AlB3N3As (space group P3m1, no. 156), at a pressure of 1 GPa by r2SCAN+D3(BJ) => volume per atom 10.8 Å³/atom
zinc blende SnGe, at a pressure of 1 GPa by DFT (PBEsol) => lattice constant a 6.073 Å, ρ_calc 5.675 g/cm3, mean nearest-neighbour (NN) spacing 2.630 Å, shortest Ge nearest-neighbour distance 2.630 Å, maximum first-shell Ge–neighbour separation r_max 2.630 Å, relative volume variation -1.779 %
La2FeSiO6 (space group P4/mmm, no. 123) by DFT (PBE) (remark: doubtful: it includes the strain energy of another functional's geometry) => E_form -2.71 eV/atom
Fe4Ni intermetallic (space group C2/m, no. 12) by DFT (PBE) => magnetic moment 2.09 μB/atom; vs lab value: Fe0.8Ni0.2 (alloy): saturation moment per atom 2.22 μB
Cu2NiSn intermetallic (space group Fm-3m, no. 225) by DFT-LDA => E_form 0.07 eV/atom; vs lab value: Cu2NiSn (alloy, Fm-3m): formation enthalpy -56.39 kJ/mol (298 K, tin solution drop calorimetry)
Au2CuSn3 intermetallic (space group C2/m, no. 12), under biaxial strain of +0.5% in the (001) plane by PET-MAD-S 1.6 (machine-learned potential) => E_strain 0.336 meV atom⁻¹, direction-averaged in-plane stress σip (positive for tension) 0.507 GPa
4H-SiC (space group P63mc) by PBE+D3 (remark: doubtful: it includes the strain energy of another functional's geometry) => E_form -0.38 eV/atom; vs lab value: formation enthalpy -66.6 kJ/mol (4H)
Sn5S3Se7 (space group P3m1), +1.5% biaxial strain in the (0001) plane by r2SCAN+D3(BJ) => E_strain 4.661 meV atom⁻¹, direction-averaged in-plane stress σip (positive for tension) 1.956 GPa